DFT results

Crystal, Space group, System, measured, Theory, Calculated band gap [eV]
Rh-Ni-Cu compound RhNiCu2, Fm-3m, on the lattice of RhNiZn2, -, r²SCAN, 0.00
Pd-In compound Pd3In, Pm-3m, -1% uniaxial strain along [001], -, HSE, 0.00
rock-salt HfN, Fm-3m, +1.2% uniaxial strain along [111], "unstrained HfN (Fm-3m): band gap 0 eV (a metal, no gap)", PBEsol+SOC, 0.00
NaBaIrH6 (sodium barium iridium hydride), F-43m, -, -, HSE, 4.47
InGaAlAs3 (indium gallium aluminum arsenide), Cm, -, -, r²SCAN, 1.05
Nb-In compound NbIn3, Fmmm, -, -, HSE, 0.00
GaAl5P5Sb, P3m1, on the lattice of GaAl5As5Sb, -, HISS, 0.93
LuFClI, R3m, -, -, HISS, 4.36
Tl2WO4 (thallium tungsten oxide), I-42m, -, -, HSE, 3.42
Ca2Zn3STe4, R3m, -, -, RS-DDH, 2.22
C2INO, P-1, -, -, r2SCAN0, 4.47
Fr2Ga2P2O, C2/m, on the lattice of Fr2Ga2As2O, -, r2SCANh, 1.66
GeSiN2O, Cm, -, -, PBE0, 6.16
W-Ir-Pt compound W2IrPt, I4/mmm, -, -, HSE12s, 0.00
ilmenite-type LiNbO3, -, +3% shear strain between [1-100] and [11-20], unstrained LiNbO3 (R3c): optical gap 3.8 eV (optical absorption), GGA-PBEsol, 3.86
RuP4 (ruthenium phosphide), C222_1, -, "RuP4 (r, CdP4 type, P21/c): band gap 0.38 eV (powder, 300 to 500 K, thermal gap, twice the resistivity activation energy, resistivity vs temperature)", DD-RSH-CAM, 1.36
Y-Rh-Zn compound Y2Rh3Zn, R-3m, -, -, HSE, 0.00
CuCNS, P63mc, -0.5% biaxial strain in the (10-10) plane, unstrained CuCNS (P63mc): band gap 3.6 eV, SCAN0, 4.13
Ca-Mg-Tl compound CaMgTl2, Fm-3m, -, -, MS0, 0.00
GaNbO4 (gallium niobium oxide), I-4, -1% uniaxial strain along [110], -, r²SCAN, 5.62
RbK4CuO2S, P4/mmm, -, -, HISS+SOC, 3.24
Ba-La compound BaLa, Cmmm, -, -, r²SCAN, 0.00
Mg3ZnS4 (magnesium zinc sulfide), R-3m, -, -, HSE, 2.78
Na2MnI5Br, I4mm, -, -, PBEsol+DMFT, 0.38
Mg2CuZnO4, Pmm2, -, -, optB88-vdW, 0.00
La2SnSe (lanthanum tin selenide), R-3m, -, -, LDA (VWN), 0.00
Pt-Cu-Al compound Pt2CuAl, Pmmm, -, -, MS-B86bl, 0.00
ScZrGe (scandium zirconium germanide), P4/nmm, -, -, HSE, 0.00
MgCdZnS3 (magnesium cadmium zinc sulfide), P3m1, -2.4% biaxial strain in the (0001) plane, -, HSE, 2.68
BaRuNiGe2 (barium ruthenium nickel germanide), I-4m2, -, -, r²SCAN, 0.00
TiRu4Al3, P4/mmm, -, -, HISS, 0.00
Mg2Cd3S3Se2, R3m, -1.5% biaxial strain in the (0001) plane, -, r2SCAN+rVV10, 1.34